Calculated properties

Task: estimate the PET-OMAD-S (machine-learned potential) result for the V-Cr compound VCr2 in I4/mmm.
Answer: C44 50.90 GPa, Poisson's ratio from the Hill-averaged bulk and shear moduli 0.359, vL (polycrystal) 6.548 km s⁻¹, polycrystalline shear wave velocity 3.067 km s⁻¹ and θD from the mean sound velocity 453.8 K

Q: What does PET-MAD-S 1.6 (machine-learned potential) give for the Ag-Al compound Ag3Al in Pmm2?
A: The cell volume per atom is 16.7 Å³/atom.

Task: estimate the GGA-PBEsol result for cadmium carbodiimide in I-42d.
Answer: bulk modulus 51 GPa

Task: estimate the GGA-PBEsol result for Mg2Cd2Te3S in Pm.
Answer: hole eff. mass (directional harmonic avg.) 0.279 m₀, Hill shear modulus 8.87 GPa, Hill Young's modulus EH 23.37 GPa, highest Γ-point phonon frequency of the simulation cell 312.4 cm⁻¹, mixing enthalpy with respect to Pm MgCdTe2 and Pm MgCdS2 1.767 meV/atom and Poisson's ratio from the Hill-averaged bulk and shear moduli 0.318

Q: What does PET-OMat-S (machine-learned potential) give for Zr2Pt2AlSb (zirconium platinum aluminum antimonide) in I-42d (remark: without LO-TO splitting)?
A: The highest phonon wavenumber at q = 0 (without LO–TO splitting) is 301 cm⁻¹.

Q: What does PET-MAD-S 1.6 (machine-learned potential) give for LaYSeP in R3m?
A: The heat of formation is -2.07 eV atom⁻¹.

Task: estimate the HSEsol result for AuBr3ClK2 in Amm2 (remark: doubtful: a missing or small moment may come from starting with too little spin, or none).
Answer: N(E) within ~0.4 eV of EF 0.279 states/eV per atom

Task: estimate the SOGGA result for AlB2-type yttrium disilicide (-0.8% axial strain in the [0001] direction).
Answer: N(E) within ~0.2 eV of EF 0.577 states/eV per atom, mean magnitude of the group velocity on the Fermi surface 6.928 10⁵ m/s, E_strained − E_unstrained 0.480 meV/atom and axial stress under uniaxial loading (tensile positive) -1.099 GPa

Q: What does LDA give for β-molybdenum monoboride in Cmcm ((010) in-plane biaxial strain of +0.5%)?
A: The calculated Eg is 0.00 eV.
In experiments on unstrained MoB (β, Cmcm), the band gap is 0 eV (metallic, no gap).

Q: What does r2SCAN+D3(BJ)-ATM give for the V-Zn compound VZn3 in Pm-3m?
A: The cell volume per atom is 13.3 Å³/atom.
As measured, it has a volume of 14.24 Å³/atom (diffraction).

Q: What does HSE give for Mg2BeS3 in Cc (+1.5% shear strain between [010] and [001])?
A: The calculated lowest direct bandgap is 4.631 eV.

Task: estimate the WC result for SiSn in P-6m2 (-1% biaxial strain in the (0001) plane).
Answer: E_strained − E_unstrained 2.581 meV/atom and direction-averaged in-plane stress σip (positive for tension) -1.541 GPa

Task: estimate the rVV10 result for PtS3TeTi in P3m1.
Answer: bulk modulus 42 GPa

Task: estimate the LDA (VWN) result for K6Hg3O (potassium mercury oxide) in C2/m (under 3 GPa).
Answer: calculated Eg 0.00 eV

Task: estimate the LDA result for SSeZn2 in P3m1 (+1.5% axial strain in the [0001] direction).
Answer: calculated lowest direct bandgap 1.425 eV

Q: What does SevenNet-0 (machine-learned potential) give for L12 HfPt3 in Pm-3m (remark: without LO-TO splitting)?
A: The highest phonon wavenumber at q = 0 (without LO–TO splitting) is 120 cm⁻¹.

Task: estimate the GGA-PBEsol result for the Co-Ni-Mn compound CoNi3Mn2 in P2/m (remark: not the ground state).
Answer: cell volume per atom 10.7 Å³/atom

Task: estimate the r2SCAN+SOC result for CdN6 (cadmium nitride) in C2 (-1.2% axial strain in the [100] direction).
Answer: cell volume per atom 14.2 Å³/atom

Q: What does vdW-DF-C09 give for C2CuN2S2 in P-1 (remark: doubtful: it includes the strain energy of another functional's geometry)?
A: The heat of formation is 0.28 eV atom⁻¹.

Q: What does r²SCAN give for CGeSi2 in Fmm2 (remark: without LO-TO splitting)?
A: The highest phonon wavenumber at q = 0 (without LO–TO splitting) is 694 cm⁻¹.

Task: estimate the r²SCAN result for LiNbIrIn in F-43m.
Answer: lattice parameter a 6.332 Å, theoretical density 10.64 g/cm^3 and average nearest-neighbor distance ⟨dNN⟩ 2.742 Å

Q: What does HSE06+BSE give for ScGaAl2N4 (scandium gallium aluminum nitride) in Pm (under 16 GPa)?
A: The RI at 589 nm (incl. excitons) is 2.366.

Task: estimate the PET-OMAD-S (machine-learned potential) result for Ag2C3CuN3S3 in Cm ((001) in-plane biaxial strain of +3.6%).
Answer: cell volume per atom 20.9 Å³/atom

Q: What does GGA-PBEsol give for LiAgP2 (lithium silver phosphide) in C2/m?
A: The cell volume per atom is 18.2 Å³/atom.

Task: estimate the SCAN result for NbV2S3 (niobium vanadium sulfide) in R32.
Answer: cell volume per atom 14.1 Å³/atom

Task: estimate the HSE result for sodium metaborate in Cmc21 (-3% axial strain in the [010] direction).
Answer: cell volume per atom 13.2 Å³/atom
When unstrained NaBO2 (R-3c) is measured, the volume is 11.08 Å³/atom (diffraction).

Q: What does MS-PBEl give for Li2BaSbP in I4mm?
A: The average electron effective mass is 0.40 m₀.

Q: What does r²SCAN give for NaLiCdO2 (sodium lithium cadmium oxide) in P3m1?
A: The lattice parameter a is 3.383 Å, the unit cell dimension c is 6.239 Å, the theoretical density is 4.680 g/cm^3 and the average nearest-neighbor distance ⟨dNN⟩ is 2.144 Å.

Task: estimate the SOGGA result for La2PtPdP2 (lanthanum platinum palladium phosphide) in P-6m2.
Answer: N(E) within ~0.2 eV of EF 0.378 states/eV per atom

Q: What does r²SCAN give for SrPtO3 in Cmcm?
A: The θD from the mean sound velocity is 422.4 K.

Q: What does r²SCAN give for W2P (tungsten phosphide) in I4/mcm (at the lattice parameters of W2B)?
A: The minimum optical phonon frequency ω_min at the Γ point (imaginary modes negative) is 153.5 cm⁻¹.

Task: estimate the optB88-vdW result for NbZr2C (niobium zirconium carbide) in Cmcm (+3% (010) biaxial strain, out-of-plane dimension fixed).
Answer: N(E) within ~0.2 eV of EF 0.968 states/eV per atom